Simulation summary

[HSEsol] Ag₂WO₄ in Pnn2: volume = 14 Å³ per atom
[r2SCAN+rVV10] RuO2 in P42/mnm: volume = 10 Å³ per atom [measured: volume 10.46 Å³/atom (diffraction)]
[rev-vdW-DF2] CsNbB₂O₆ in Pmn2₁: volume = 15 Å³ per atom [measured: volume 14.58 Å³/atom (diffraction)]
[HSE] kagome CsTi₃Bi₅: volume = 32 Å³ per atom